ZrTe3 (P21/m): calculated and measured properties

Density
- calculated, r²SCAN: 6.4 g/cm³
- calculated, r²SCAN+D4: 6.58 g/cm³
- calculated, optB86b-vdW: 6.77 g/cm³
- calculated, vdW-DF-cx: 6.94 g/cm³
- calculated, vdW-DF3-opt2: 6.81 g/cm³
- calculated, GGA-PBE: 6.36 g/cm³
- calculated, DFT-LDA: 7.19 g/cm³
- calculated, r²SCAN+D3(BJ): 6.712 g/cm³
- calculated, r²SCAN+rVV10: 6.67 g/cm³
- calculated, rev-vdW-DF2: 6.77 g/cm³
- calculated, optB88-vdW: 6.56 g/cm³
- lab: 6970 kg/m³, or 6.97 g/cm³

Superconducting temperature
- calculated, PBEsol+SOC: 0 K
- calculated, Eliashberg theory (on r²SCAN's linear response, with PBEsol's spin-orbit correction), by isotropic Eliashberg theory: 2.9 K
- lab: 2 K (monoclinic)
- lab: 5.2 K (polycrystal, filamentary superconductivity)

Highest zone-center phonon (calculated without LO-TO splitting)
- calculated, r²SCAN+rVV10: 213 cm⁻¹
- lab: 216 cm⁻¹ (Ag diatomic Te-Te stretch, Raman)
- lab: 215 cm⁻¹ (monoclinic ZrTe3, 300 K, confocal Raman)

Volume
- calculated, vdW-DF-cx: 28.29 Å³/atom
- calculated, rVV10: 30.58 Å³/atom
- calculated, DFT-LDA: 27.83 Å³/atom
- calculated, HSE06+D3(BJ): 27.04 Å³/atom
- calculated, r²SCAN+rVV10: 29.52 Å³/atom
- calculated, r²SCAN+D4: 29.9 Å³/atom
- calculated, r²SCAN+D3(BJ): 29.32 Å³/atom
- calculated, r²SCAN: 30.75 Å³/atom
- calculated, vdW-DF3-opt2: 28.89 Å³/atom
- calculated, optB86b-vdW: 29.01 Å³/atom
- calculated, optB88-vdW: 29.99 Å³/atom
- calculated, optPBE-vdW: 30.68 Å³/atom
- calculated, GGA-PBE: 30.96 Å³/atom
- calculated, rev-vdW-DF2: 29.1 Å³/atom
- lab: 28.95 Å³/atom (293 K, diffraction)

Band gap
- calculated, HSE: 0.00 eV
- calculated, optB88-vdW: 0.00 eV
- calculated, GGA-PBE: 0.00 eV
- calculated, r²SCAN+D3(BJ): 0.00 eV
- calculated, MN12-SX: 0.00 eV
- calculated, HSE06+D3(BJ): 0.00 eV
- calculated, rVV10: 0.00 eV
- calculated, rMS-RPBEl: 0.00 eV
- calculated, HISS: 0.00 eV
- calculated, r²SCAN+rVV10: 0.00 eV
- calculated, LDA (VWN): 0.00 eV
- calculated, r²SCAN+SOC: 0.00 eV
- calculated, r²SCAN: 0.00 eV
- calculated, DFT-LDA: 0.00 eV
- lab: 0 eV (monoclinic, a metal, no gap)

Resistivity at 300 K
- calculated, PBEsol+SOC: 40 μΩ cm
- lab: 200 μΩ cm (single crystal, 300 K, four-probe)
- lab: 100 μΩ cm (single crystal, 300 K, four-probe)